Calculated properties

[DFT-PBEsol] wurtzite beryllium monoxide (No. 186): elastic constant C33 = 475.8 GPa, elastic constant C44 = 137.1 GPa, Poisson's ratio (Hill average) = 0.214, longitudinal speed of sound in a polycrystal = 11.86 km/s, transverse speed of sound in a polycrystal = 7.152 km/s, elastic Debye temperature = 1237 K; vs experiment: C33 = 491.6 GPa (bromellite, single crystal), C44 = 147.7 GPa (single crystal, 300 K), Poisson's ratio = 0.26 (ceramic), longitudinal speed of sound = 11720 m/s (ceramic, 99.5% pure, density 2.86 g/cm3, acoustic microscopy pulse echo), transverse speed of sound = 7.279 km/s (wurtzite, 298 K, Hill average from single-crystal constants, ultrasonic pulse), Debye temperature = 1260 K (hexagonal)
[DFT-PBEsol] WTa2N3 (No. 187): elastic constant C33 = 767.5 GPa, elastic constant C44 = 180.6 GPa, Drude plasma energy (mean over directions) = 4.482 eV, Drude plasma energy (in the basal plane) = 4.792 eV, Drude plasma energy (along c) = 3.787 eV, resistivity times mean free path, ρλ (mean over directions) = 11.97 10⁻¹⁶ Ω m²
[DFT-PBEsol] Al2MgGeN4 (No. 82): elastic constant C33 = 260.4 GPa, elastic constant C44 = 150.6 GPa, Poisson's ratio (Hill average) = 0.266, longitudinal speed of sound in a polycrystal = 9.051 km/s, transverse speed of sound in a polycrystal = 5.112 km/s, elastic Debye temperature = 759.8 K
[DFT-PBEsol] W2NbCN2 (P3m1): elastic constant C33 = 777.9 GPa, elastic constant C44 = 194.8 GPa, Drude plasma energy (mean over directions) = 4.345 eV, Drude plasma energy (in the basal plane) = 4.606 eV, Drude plasma energy (along c) = 3.768 eV, resistivity times mean free path, ρλ (mean over directions) = 13.02 10⁻¹⁶ Ω m²